First-principles data

| Crystal | Symmetry | Case | measured | Method | Remark | κ_ph ∥ c at 300 K [W m-1 K-1] |
|---|---|---|---|---|---|---|
| HgCdSSe | R3m | - | - | r2SCAN meta-GGA | doubtful: two programs disagree under PBEsol | 1.230 |
| LiBeSb | P6_3mc, hexagonal | - | - | DFT (PBEsol) | doubtful: two programs disagree under PBEsol | 14.83 |
| Sc4In3N7 | R3m, rhombohedral | - | - | DFT (PBEsol) | doubtful: two programs disagree under PBEsol | 6.430 |
| ordered Ga0.2Al0.8N | R3m, rhombohedral | - | - | r2SCAN meta-GGA | doubtful | 62.22 |
| GeSi2 | I4_1/amd, tetragonal | - | - | r2SCAN meta-GGA | doubtful: two programs disagree under PBEsol | 53.01 |
| Sc2In2Al3N7 | R3m, rhombohedral | - | - | DFT (PBEsol) | doubtful | 6.839 |
| Mg3Cd2ZnSe6 | P3m1 | - | - | r2SCAN meta-GGA | doubtful | 3.528 |
| In6P5As | P-4m2, tetragonal | - | - | r2SCAN meta-GGA | doubtful | 28.95 |
| InAl4As4P | R3m, rhombohedral | - | - | r2SCAN meta-GGA | doubtful | 10.64 |
| In2Al3P3As2 | R3m, rhombohedral | - | - | r2SCAN meta-GGA | doubtful: two programs disagree under PBEsol | 11.79 |
| SrVNO2 | P4mm, tetragonal | - | - | DFT (PBEsol) | doubtful: two programs disagree under PBEsol | 4.282 |
| InGaAl3P5 | R3m | - | - | r2SCAN meta-GGA | doubtful | 15.21 |
| 3R-molybdenum diselenide | R3m, rhombohedral | - | MoSe2 (P63/mmc): thermal conductivity = 2.5 W/(m K) (along c, 295 K, time-domain thermoreflectance) | rVV10 | doubtful | 3.195 |
| Cd3WN4 | I-42m | - | - | DFT (PBEsol) | doubtful: two programs disagree under PBEsol | 11.57 |
| InAlAsP | P-4m2, tetragonal | - | - | DFT (PBEsol) | doubtful | 12.53 |
| Pb3Ge11 | R3m, rhombohedral | - | - | DFT (PBEsol) | doubtful; metallic, and in good metals electrons carry most of the heat; the lattice part leaves out scattering by electrons, so may be too high | 2.706 |
| yttrium oxytelluride (Y2O2Te) | I4/mmm, tetragonal | -1.6% (110) biaxial strain | - | DFT (PBEsol) | doubtful | 3.377 |
| ordered Hg0.125Zn0.875Te | P3m1, trigonal | - | - | DFT (PBEsol) | doubtful | 1.865 |
| AgCu2AsSe4 | I-42m | - | - | DFT (PBEsol) | doubtful | 1.166 |
| ordered In0.25Ga0.75N | P3m1, trigonal | - | In0.25Ga0.75N (alloy, P63mc): thermal conductivity = 2.8 W/(m K) (film, 608 nm, 295 K, time-domain thermoreflectance) | DFT (PBEsol) | doubtful | 56.16 |
| HfTi2SnC4 | P3m1, trigonal | - | - | r2SCAN meta-GGA | doubtful | 20.14 |
| In5AlAs6 | P-4m2 | - | - | r2SCAN meta-GGA | doubtful: two programs disagree under PBEsol | 12.22 |
| CuIn4AlTe8 | P-42m, tetragonal | - | - | r2SCAN meta-GGA | doubtful | 2.840 |
| CdZn5S3Te3 | P3m1 | - | - | DFT (PBEsol) | doubtful: two programs disagree under PBEsol | 1.567 |